Simulation summary

r2SCAN predicts that monoclinic BaBiO3 (space group C2/m) has an average volume per atom of 16.6 Å³ per atom. In experiments on BaBiO3 (C2/m), the volume is 16.42 Å³/atom (diffraction).
r2SCAN gives Ca6Cu23 (space group #225) an average volume per atom of 15.4 Å³ per atom.
r2SCAN gives GaBAs2 (space group #33) an average volume per atom of 17.7 Å³ per atom.
r2SCAN gives YZnAsO (space group R-3m) an average volume per atom of 17.4 Å³ per atom.
r2SCAN predicts that Nb16Co16AlGe12Si3 (space group #217) has an average volume per atom of 15.1 Å³ per atom.
r2SCAN+rVV10 gives AlV2O5 (space group #63) an average volume per atom of 10.5 Å³ per atom.
r2SCAN gives Pr8BiV4O20(AsO4)3 (space group #121) an average volume per atom of 15.0 Å³ per atom.
HSE06 gives Zn12ScZrTi4O7N11 (space group #7) an average volume per atom of 12.3 Å³ per atom.
r2SCAN+U gives BiCoGeO5 (space group #55) an average volume per atom of 11.2 Å³ per atom.
r2SCAN predicts that Pd7Se2 (space group P21/c) has an average volume per atom of 15.8 Å³ per atom. In experiments on Pd7Se2 (P21/c), the volume is 15.45 Å³/atom (diffraction).
r2SCAN predicts that Hf4PdGe4 (space group Pnma) has an average volume per atom of 17.9 Å³ per atom.
r2SCAN gives LuZnBe(PO4)F4 (space group I-4m2) an average volume per atom of 10.9 Å³ per atom.
HSEsol predicts that Mg16Cd7Sb2Te23 (space group #1) has an average volume per atom of 33.5 Å³ per atom.
r2SCAN gives TiAl2Ge (space group #51) an average volume per atom of 15.9 Å³ per atom.
HSE06 gives Ag2GaAlO4 (space group Pc) an average volume per atom of 13.3 Å³ per atom.
r2SCAN+rVV10 gives Na6Ag4Mg5Si5O20 (space group #7) an average volume per atom of 12.6 Å³ per atom.